DFT results

## B20 PtAl (P213), +1% uniaxial strain along [110]
r2SCAN+SOC results
computed band-gap energy: 0.00 eV
experiment: unstrained PtAl (P213): band gap 0 eV (a metal, no gap)

## sodium chromite (No. 12)
DFT-HSE06 results
computed band-gap energy: 4.86 eV

## C6H6N2O5 (No. 14), at p = 4 GPa
DD-r2SCANH results
computed band-gap energy: 5.66 eV

## Mg2Pt4B (No. 65), -3% biaxial strain in (001), no Poisson relaxation
DFT-HSE06 results
computed band-gap energy: 0.00 eV